DFT results

compound, space group, system, functional, formation energy from the elements [eV/atom], experimental value
tetragonal GeO₆Th₂, I4₁/acd, -, DFT (r2SCAN), -3.39, -
FeGeO3 clinopyroxene, C2/c, -, r2SCAN+U, -1.77, -
orthorhombic LaSe₂Tl, Pmmn, -, HSEsol, -1.55, -
hexagonal Ca₂Cd₃Pb, P6₃/mmc, -, DFT-PBE, -0.33, -
tetragonal O₃TiV₂, P4/mmm, -, DFT (r2SCAN), -2.38, -
monoclinic BiCu₂LaS₄, Pc, -, DFT (r2SCAN), -0.99, -
rhombohedral F₆SiSr, R-3m, -, r2SCAN0, -3.92, -
triclinic HKMnO₁₀P₃, P-1, -, r2SCAN+U, -2.31, -
Pb2SiO4, Cc, -, DFT-PBE, -1.83, Pb2SiO4 (phase not stated): formation enthalpy = -1363.1 kJ/mol (298 K)
hexagonal BHoS₃, P6₃/m, -, r2SCAN+rVV10, -1.33, -
orthorhombic IrSrZn₂, Cmcm, NM calculation, DFT (r2SCAN), -0.35, -
orthorhombic LaZn₄, Cmcm, -, DFT-PBE, -0.34, "formation enthalpy = -162 kJ/mol, or -0.3358 eV/atom (powder, 298 K, solution calorimetry in liquid tin)"
hexagonal B₂Ru₃Sm, P6/mmm, -, DFT-PBE, -0.42, -
rhombohedral Al₃O₈RbTe, R-3m, -, r2SCAN+rVV10, -2.45, -
monoclinic CrO₃Rb₂, C2/m, -, r2SCAN+U, -1.98, -
YZr2CuGa2, Cmcm, -, DFT (r2SCAN), -0.52, -